DFT results

crystal	space group	system	measured	theory	remark	result
Hf4NiCu	P4/mmm, tetragonal	-	-	r²SCAN	-	ρ_calc 12.77 g/cm^3; mean nearest-neighbour (NN) spacing 2.796 Å; unit-cell edge length a 3.167 Å; lattice parameter c 10.84 Å; average distance from the Ni site to its 8 nearest neighbors 2.759 Å
LaPt2Al2	I4/mmm, tetragonal	-	-	GGA-PBEsol	-	c-axis resistivity scaling figure of merit (ρ0λ) 17.96 10⁻¹⁶ Ω m²; Poisson's ratio (Hill) 0.411; longitudinal acoustic velocity (polycrystalline average) 3.969 km/s; transverse wave speed cT in a polycrystalline solid 1.539 km/s; Debye temperature from elastic constants 193.7 K
HfTiRu2	Fm-3m, cubic	-	-	HSE06	without LO-TO splitting	highest-frequency Γ mode without LO–TO splitting 232 cm⁻¹
BaAl2O4	P6322	+1.5% uniaxial strain along [0001]	unstrained BaAl2O4 (P63): band gap 5.8 eV (approximate)	B1WC	-	calculated band gap 5.47 eV
SrCaPb2TeSe3	Pm	-	-	HSE06	-	formation energy per atom -1.32 eV/atom
TiCuZnGe	Pmmm, orthorhombic	-	-	optB88-vdW	-	near-Fermi-level density of states (DOS, window half-width ≈ 0.2 eV) 0.389 states/eV per atom; Fermi-surface average of vF 5.139 10⁵ m/s
Ru2NiPdP2	P-4m2, tetragonal	-	-	LDA	-	E_mix (ref. RuPdP and RuNiP, both F-43m) 18.55 meV/atom
Ni7Ag	Fm-3m, cubic	lattice fixed to that of Pd7Ag	-	rev-vdW-DF2	-	magnetic moment per atom 0.57 μ_B/atom
germania (GeO2)	Cmc21, orthorhombic	-	GeO2 (P42/mnm): volume 9.26 Å³/atom (diffraction)	rVV10	-	volume 11.2 A^3/atom
lanthanum tungsten nitride (LaWN3)	P21/m, monoclinic	-	-	MS0	-	volume 16.8 A^3/atom
TiMo2NbC2	Pm	-	-	TM	doubtful: it includes the strain energy of another functional's geometry	formation energy per atom -0.46 eV/atom
SrMgAg2In2	P-3m1, trigonal	-	-	SG4	-	volume 24.1 A^3/atom
In2GaN3	P-3m1, trigonal	(0001) in-plane biaxial strain of +2%	-	GGA-PBEsol	without LO-TO splitting	highest-frequency Γ mode without LO–TO splitting 531 cm⁻¹
AlHfIr2	Fm-3m, cubic	-	-	AM05+SOC	-	near-Fermi-level density of states (DOS, window half-width ≈ 0.2 eV) 0.792 states/eV per atom; Fermi-surface average of vF 3.011 10⁵ m/s
YTiIr2Al	I-4m2, tetragonal	-	-	r2SCAN+rVV10	-	formation energy per atom -0.94 eV/atom
CdSnS2	C2/m, monoclinic	(001) in-plane biaxial strain of +2.4%	-	r2SCAN+SOC	doubtful: the gap is so narrow that the bands may be crossed or inverted	calculated band gap 0.02 eV